Simulation summary

Task: estimate the PET-OMat-S (machine-learned potential) result for Fe8Nb3Zn (P3m1, No. 156) (remark: not the ground state).
Answer: E_form -0.1 eV atom⁻¹

Q: What does r2SCAN meta-GGA give for HfO6TaV (P4_2nm, No. 102)?
A: The volume is 12 A^3/atom.

Task: estimate the r2SCAN+SOC result for SrCa3Ir2Ag2N2 (Pmma).
Answer: electronic density of states near the Fermi level (within about 0.4 eV) 0.377 states/eV per atom and energy difference ΔE with respect to the Fmmm ordered configuration -5.640 meV atom⁻¹

Q: What does r2SCAN meta-GGA give for Cu3MoS4 (P-43m, No. 215)?
A: The volume is 20 A^3/atom.

Task: estimate the PET-OMat-S (machine-learned potential) result for HfIrLiSn (F-43m, No. 216).
Answer: E_form -0.7 eV atom⁻¹

Q: What does SevenNet-0 (machine-learned potential) give for hexagonal O8U3?
A: The volume is 15 A^3/atom.
Experimentally, O8U3 (C222) has a volume of 15.08 Å³/atom (diffraction).

Q: What does r2SCAN meta-GGA give for Ga2BN3 (Imm2) (at 2.5 GPa)?
A: The computed Eg^dir is 3.215 eV.

Q: What does r2SCAN meta-GGA give for K2NiPbO4 (P2/m) (spins alternating (100) planes)?
A: The highest spin magnetic moment among all atomic sites is 1.677 Bohr magnetons and the ΔE relative to the ferromagnetic (FM) start is -4.32 meV per Ni atom.

Q: What does GGA-PBEsol give for Bi4CrTe7 (C2/m, No. 12) (-1.6% biaxial strain in the (010) plane)?
A: The maximum distance from Te to its first-shell neighbors is 3.309 angstrom and the out-of-plane strain ε⊥ for the (010) orientation is 1.497 %.

Q: What does HSE06 hybrid DFT give for PuO (R-3m) (+0.8% uniaxial strain along [1-100]) (remark: doubtful: the cells may be in different spin or electronic states, so their differences needn't come from the stated change)?
A: The computed energy gap is 0.0 eV.

Q: What does GGA-PBEsol give for La6LuSe8 (Fm-3m)?
A: The volume is 29 A^3/atom.

Q: What does r2SCAN meta-GGA give for Cu2Ni5Ti (I4/mmm, No. 139) (-0.8% biaxial strain in the (001) plane)?
A: The E_strain is 0.898 meV atom⁻¹ and the mean in-plane stress σ∥ (positive = tensile) is -1.457 GPa.

Q: What does HSE06 hybrid DFT give for FeO4Sb (I4_1md, No. 109) (-2.4% biaxial strain in the (001) plane)?
A: The lattice parameter a is 6.386 angstrom, the cell length c is 6.275 angstrom, the density is 6.270 g/cm³, the average nearest-neighbor distance is 1.946 angstrom, the d_min(Fe–first shell) is 1.931 angstrom and the maximum distance from Fe to its first-shell neighbors is 2.087 angstrom.
Experiment gives unstrained FeO4Sb (rutile, P42/mnm) a density of 6 g/cm³ (powder).

Task: estimate the mTASK result for rocksaline MgMoN2 (+3% shear strain between [11-20] and [0001]).
Answer: computed Eg^dir 2.063 eV

Task: estimate the LDA (VWN) result for SmTi2AlN (P4/mmm).
Answer: electronic density of states near the Fermi level (within about 0.2 eV) 2.049 states/eV per atom, spin polarization ratio near the Fermi energy 62.55 % and highest spin magnetic moment among all atomic sites 5.377 Bohr magnetons

Task: estimate the GGA-PBEsol result for CrCuV2 (P4/mmm, No. 123).
Answer: c13 194.9 GPa, c33 267.8 GPa, c44 101.5 GPa, Voigt-Reuss-Hill Poisson ratio ν_VRH 0.356, isotropic aggregate VP 6.416 km/s and transverse elastic wave velocity in the polycrystal 3.035 km/s